Simulation summary

PBE predicts that CuPt-ordered Ga2AsSb (space group R3m) (-0.5% uniaxial strain along [0001]) has a V/N of 27.3 Å^3/atom.
r2SCAN+rVV10 gives gold dioxide (space group Fmmm, no. 69) (-1.5% biaxial strain in the (001) plane) a V/N of 15.4 Å^3/atom.
SevenNet-0 (machine-learned potential) gives Co5PtFeMn (space group Pmmm, no. 47) (-3.6% uniaxial strain along [001]) a V/N of 11.5 Å^3/atom.
MACE-MPA-0+D3(BJ) (machine-learned potential) predicts that WMo3Se3S3Te2 (space group Pm) (+4.5% biaxial strain in the (001) plane) has a V/N of 22.0 Å^3/atom.
Measurements on TaAl3 (I4/mmm) find a volume of 15.75 Å³/atom (293 K, diffraction). PBEsol gives D022 TaAl3 (space group I4/mmm) a V/N of 15.6 Å^3/atom.
MACE-MPA-0 (machine-learned potential) predicts that Ge3Si3N8 (space group Pm, no. 6) has a V/N of 11.6 Å^3/atom.
SevenNet-l3i5 (machine-learned potential) predicts that WTiCN (space group R3m, no. 160) has a V/N of 10.2 Å^3/atom.
Measurements on unstrained GaAs (F-43m) find a volume of 22.59 Å³/atom (diffraction). GFN1-xTB (tight binding) predicts that zincblende gallium arsenide (-2% uniaxial strain along [001]) has a V/N of 23.9 Å^3/atom.
As measured, CuO (C2/c) has a volume of 10.13 Å³/atom (diffraction). PBE+D3(BJ) predicts that CuO (space group P63mc) has a V/N of 11.4 Å^3/atom.
PBEsol predicts that Cu4ICl3 (space group P-43m, no. 215) has a V/N of 20.6 Å^3/atom.
PBEsol gives FeNi2Pt (space group Pmmm) a V/N of 11.9 Å^3/atom.
In the lab, unstrained Ga2O3 (C2/m) shows a volume of 10.44 Å³/atom (273 K, diffraction). PET-OMat-S (machine-learned potential) predicts that corundum-type gallium(III) oxide (-1% biaxial strain in the (0001) plane) has a V/N of 10.0 Å^3/atom.